Simulation summary

rhombohedral BiSbSeTe2 (space group R3m), biaxially strained by +1.2% in the (0001) plane / PBE0@PBE (remark: doubtful: the step to a band edge, which was taken from another method's bands, may not hold here) / computed bandgap: 0.3 eV
orthorhombic HfSiO4 (hafnium(IV) silicate) (space group Cmmm) / GGA-PBE / cell volume per atom: 10 A^3/atom [experiment: HfSiO4 (I41/amd): volume 10.73 Å³/atom (diffraction)]
Li8PbO6 (space group R-3), at 2.5 GPa / LAK / computed minimum direct energy gap: 3.235 eV
SnSiN2O (space group Cc) / GGA-PBEsol (remark: doubtful) / mh* (harmonic average over directions): 2.457 mₑ
Sb8Se6Te5S, two-dimensional crystal, biaxial in-plane strain ε = +3% / GLLB-SC / mh* (harmonic average over directions): 0.491 mₑ
rock-salt KCl (space group Fm-3m) / LDA / cell volume per atom: 28 A^3/atom [experiment: volume 31.15 Å³/atom (diffraction)]
rhombohedral Al3LuO6 (space group R3), same cell size and shape as GaAl3O6 / GGA-PBEsol / static dielectric constant ε0: 11
SbNbC2, two-dimensional crystal, -1.2% in-plane uniaxial strain perpendicular to the shortest lattice vector / GGA-PBE (remark: doubtful) / ionization energy: 5.9 eV
orthorhombic MnK2PI (space group Ima2), biaxially strained by +3% in the (100) plane / GGA-PBE (remark: not the ground state) / longest P–X distance (X = first-shell neighbor): 2.372 Å / lattice strain Δd/d0 of the (100) planes: -1.771 %
orthorhombic Cu3CTe (space group Amm2) / PET-OMat-S (machine-learned potential) (remark: doubtful) / frequency of the lowest Γ-point optical mode (negative values denote imaginary frequencies): -65.58 cm^-1
cubic FePt (space group Pm-3m) / GGA-PBEsol (remark: not the ground state) / crystallographic density Dx: 15.26 g/cm3 / mean nearest-neighbour distance: 2.608 Å / a: 3.011 Å / avg. NN distance at the Pt site (8 neighbors): 2.608 Å [experiment: FePt (tetraferroplatinum, tetragonal, P4/mmm): density 15.16 g/cm³]
hexagonal BiMg (space group P-6m2), biaxially strained by +2% in the (0001) plane / GGA-PBEsol / a: 3.720 Å / unit-cell parameter c: 4.482 Å / crystallographic density Dx: 7.212 g/cm3 / mean nearest-neighbour distance: 3.104 Å / shortest center-to-vertex distance in the Bi coordination polyhedron: 3.104 Å / longest Bi–X distance (X = first-shell neighbor): 3.104 Å
Ga3AlSb4 (space group Cc) / revPBE (remark: doubtful: it includes the strain energy of another functional's geometry) / heat of formation: -0.2 eV atom⁻¹
monoclinic NbTaO5 (space group Pm) / optB88-vdW / cell volume per atom: 14 A^3/atom
zinc-blende CdS (space group F-43m), +2% uniaxial strain along [001] / GGA-PBEsol / cell volume per atom: 25 A^3/atom [experiment: unstrained CdS (F-43m): volume 24.81 Å³/atom (diffraction)]
trigonal Zn3CdSeTe3 (space group P3m1), pressurized to 3 GPa / GGA-PBEsol / cell volume per atom: 26 A^3/atom
rock-salt silver monobromide / r²SCAN / computed minimum direct energy gap: 3.183 eV [experiment: AgBr (phase not stated): smallest direct gap 4.44 eV (4.2 K, exciton peak plus binding energy, optical absorption)]
rhombohedral MoSeTe (space group R3m) / SevenNet-0+D3(BJ) (machine-learned potential) / C44: 10.33 GPa / isotropic Poisson ratio (VRH): 0.344
orthorhombic TiZrSr2O6 (space group Pmm2) / HSE03 / computed minimum direct energy gap: 4.209 eV
CuI (space group P4/nmm), +2% uniaxial strain along [110] / PBE0 / computed bandgap: 3.5 eV [experiment: unstrained CuI (F-43m): band gap 2.95 eV]
rhombohedral MgSiN2 (magnesium silicon nitride) (space group R3m), biaxially strained by -1.5% in the (0001) plane / AM05 (remark: doubtful) / CBM effective mass: 0.27 mₑ
tetragonal Hf2PbBaO6 (space group P4/mmm), pressurized to 10 GPa / rSCAN / CBM effective mass: 0.80 mₑ
hexagonal WSnTe4 (space group P-6m2) / LDA / density of states within about 0.2 eV of the Fermi energy: 0.394 states/eV per atom
orthorhombic Al3AsSb2 (space group Imm2), (001) biaxial strain, ε∥ = -3%, ε⊥ = 0 / GGA-PBE / frequency of the lowest Γ-point optical mode (negative values denote imaginary frequencies): 58.45 cm^-1
monoclinic NbTaV2Se8 (space group C2/m) / LDA / cell volume per atom: 19 A^3/atom
hexagonal Ni6Ge2P (space group P-62m), biaxially strained by -1% in the (0001) plane / GGA-PBEsol / a: 6.039 Å / unit-cell parameter c: 3.228 Å / crystallographic density Dx: 8.608 g/cm3 / mean nearest-neighbour distance: 2.272 Å / shortest center-to-vertex distance in the P coordination polyhedron: 2.211 Å / longest P–X distance (X = first-shell neighbor): 2.330 Å
cubic BiInCu4 (space group F-43m) / GGA-PBEsol / cell volume per atom: 16 A^3/atom
rhombohedral InGaZnO4 (indium gallium zinc oxide) (space group R3m), under uniaxial strain of +3% in the [0001] direction, other dimensions fixed / CHGNet 0.3.0 (machine-learned potential) / energy difference ΔE with respect to the unstrained lattice: 6.746 meV/atom / uniaxial stress (+ tensile, − compressive): 5.899 GPa
zinc-blende SiGe, biaxially strained by -0.8% in the (110) plane / GFN1-xTB (tight binding) (remark: without LO-TO splitting) / maximum zone-center phonon frequency (no LO-TO splitting): 342 cm^-1 [experiment: Si0.5Ge0.5 (diamond-type random alloy, Fd-3m): highest zone-centre phonon 490 cm⁻¹ (film, 300 K, Raman scattering)]
tetragonal HfAl2MgO6 (space group P4/mmm) / r2SCAN+rVV10 (remark: doubtful) / CBM effective mass: 0.69 mₑ
tetragonal Ga2InSbN4 (space group P-42m) / GFN1-xTB (tight binding) / C11: 123.1 GPa / C12: 83.74 GPa / C13: 87.56 GPa / C33: 146.7 GPa / C44: -119.3 GPa
hexagonal NbTiN2 (space group P-6m2), pressurized to 2 GPa / GGA-PBEsol / cell volume per atom: 10 A^3/atom